{"compound": "CrNi2Al", "space_group": "P4_2/mmc", "method": "PBEsol+DMFT", "largest persistent d-electron local moment in the paramagnet [Bohr magnetons]": 3.764, "maximum instantaneous local moment of a d shell [Bohr magnetons]": 3.954}
{"compound": "Na2OsCl6", "space_group": "R-3", "system": "-1% equibiaxial strain in (0001)", "method": "optPBE-vdW", "volume per atom [A^3/atom]": 23.9}
{"compound": "Cd4MgO5", "space_group": "I4/m", "method": "MACE-MPA-0 (machine-learned potential)", "compression modulus [GPa]": 125}
{"compound": "NiPdAuZn3", "space_group": "I4/mmm", "system": "+0.75% biaxial strain in the (110) plane", "method": "DFT-r2SCAN", "volume per atom [A^3/atom]": 13.8}
{"compound": "MoNb2Si3Ge3", "space_group": "C2", "method": "SevenNet-l3i5 (machine-learned potential)", "compression modulus [GPa]": 144}
{"compound": "SrPbPI", "space_group": "Pmm2", "system": "lattice parameters set to SrPbPBr values", "method": "DFT-HSE06", "computed band-gap energy [eV]": 0.62}
{"compound": "Ru2Cu4Al5In3", "space_group": "C2", "method": "DFT-r2SCAN", "mean density of states in a window of roughly ±0.4 eV centred on EF [states/eV per atom]": 0.341}
{"compound": "Ca3HfZrO7", "space_group": "I4mm", "method": "MACE-MPA-0 (machine-learned potential)", "lowest optical phonon frequency at Γ (imaginary shown as negative) [1/cm]": -149.1}
{"compound": "TiRh2Al5", "space_group": "Cm", "method": "DFT-PBEsol", "volume per atom [A^3/atom]": 14.7}
{"compound": "Hg5CdS3Se3", "space_group": "P3m1", "method": "PET-OMat-S (machine-learned potential)", "elastic tensor component C44 [GPa]": 13.16, "Poisson's ratio νH in the Hill approximation": 0.348, "longitudinal wave velocity of the polycrystalline aggregate [km/s]": 3.053, "polycrystalline transverse sound velocity [km/s]": 1.473, "θD^el [K]": 160.9}
{"compound": "Sc3NiCu2Al3", "space_group": "P-62m", "method": "TPSS", "mean density of states in a window of roughly ±0.2 eV centred on EF [states/eV per atom]": 0.584}
{"compound": "Ta2NbS4", "space_group": "Pm", "method": "PET-MAD-S 1.6 (machine-learned potential)", "compression modulus [GPa]": 92}
{"compound": "Al2Te3 (dialuminum tritelluride)", "space_group": "I4_1md", "system": "+3.6% uniaxial strain parallel to [110]", "method": "DFT-HSE06", "computed band-gap energy [eV]": 2.41, "measured": "unstrained Al2Te3 (phase not stated): band gap = 2.4 eV"}
{"compound": "LaKSeTe", "space_group": "R3m", "method": "PET-OMat-S (machine-learned potential)", "lowest optical phonon frequency at Γ (imaginary shown as negative) [1/cm]": 81.99}
{"compound": "Zr2O", "space_group": "P4_2/mnm", "method": "HISS", "volume per atom [A^3/atom]": 15.8}
{"compound": "AgCuBi2O2Se2", "space_group": "P-4m2", "method": "DFT-r2SCAN", "volume per atom [A^3/atom]": 18.3}
{"compound": "BaFe4O7", "space_group": "P6_3/m", "method": "DFT-r2SCAN", "remark": "not the ground state", "ΔEf [eV per atom]": -1.84}
{"compound": "Pb3Nb2O8", "space_group": "R-3m", "method": "DFT-PBEsol", "volume per atom [A^3/atom]": 15.9}
{"compound": "Ba2MgUO6", "space_group": "Fm-3m", "method": "DFT-PBEsol", "ρ [g/cm^3]": 7.238, "mean NN distance [Å]": 2.251, "a-axis length [Å]": 8.344, "avg. NN distance at the Mg site (6 neighbors) [Å]": 2.098, "measured": "a = 8.381 Å (experimental value quoted from Galasso)"}
{"compound": "Pb3STe2", "space_group": "P-3m1", "method": "DFT-HSE06", "computed minimum direct band gap [eV]": 1.087}
{"compound": "Ga4Sb3N", "space_group": "Pm-3m", "method": "BEEF-vdW", "remark": "without LO-TO splitting", "highest Γ-point phonon frequency [1/cm]": 176}
{"compound": "NbMn2Ga", "space_group": "Fm-3m", "system": "lattice parameters set to MoMn2Ga values", "method": "AM05", "computed band-gap energy [eV]": 0.00}
{"compound": "AuAl8", "space_group": "I4/mmm", "method": "MACE-MPA-0 (machine-learned potential)", "elastic tensor component C44 [GPa]": 16.23, "Poisson's ratio νH in the Hill approximation": 0.395, "longitudinal wave velocity of the polycrystalline aggregate [km/s]": 4.920, "polycrystalline transverse sound velocity [km/s]": 2.051, "θD^el [K]": 271.6}
{"compound": "Pd10Au2In3Bi", "space_group": "Pmmm", "method": "DFT-r2SCAN", "ΔEf [eV per atom]": -0.41}
{"compound": "Nb5Mo3", "space_group": "P4/mmm", "system": "at a pressure of 20 GPa", "method": "SCAN", "optical reflectivity at a wavelength of 589 nm [%]": 60.77, "RI at 589 nm": 3.438, "optical extinction coefficient at a wavelength of 589 nm": 3.919, "RI at 193 nm": 1.104, "optical extinction coefficient at a wavelength of 193 nm": 3.407}
{"compound": "Pt6CoSi7", "space_group": "P4/mmm", "method": "DFT-HSE06", "volume per atom [A^3/atom]": 13.6}
{"compound": "rock salt magnesium monosulfide", "method": "DFT-r2SCAN", "me* [mₑ]": 0.35}
{"compound": "Mg2SeS", "space_group": "P-4m2", "system": "-1% uniaxial strain parallel to [100]", "method": "PBEsol+D3(BJ)", "energy difference ΔE with respect to the unstrained lattice [meV per atom]": 0.372, "uniaxial stress (tension positive) [GPa]": -0.454}
{"compound": "Hg4Se3Te", "space_group": "R3m", "method": "Stillinger-Weber (force field)", "elastic tensor component C44 [GPa]": 15.68, "Poisson's ratio νH in the Hill approximation": 0.344, "longitudinal wave velocity of the polycrystalline aggregate [km/s]": 2.929, "polycrystalline transverse sound velocity [km/s]": 1.430, "θD^el [K]": 154.9}
{"compound": "Mg2MoO5", "space_group": "Cmcm", "system": "at a pressure of 10 GPa", "method": "DFT-PBEsol", "computed minimum direct band gap [eV]": 2.082}
{"compound": "AlInPSb", "space_group": "Pm", "method": "MACE-MPA-0 (machine-learned potential)", "volume per atom [A^3/atom]": 27.5}
{"compound": "Mg2Al2Se5", "space_group": "P-3m1", "method": "HSE06+D3", "a-axis length [Å]": 3.860, "cell parameter along the c axis [Å]": 16.12, "ρ [g/cm^3]": 3.971, "mean NN distance [Å]": 2.451, "shortest Al–neighbor distance in the first coordination shell [Å]": 2.282, "longest Al–neighbour distance in the first coordination sphere [Å]": 2.464, "measured": "a = 3.88 Å"}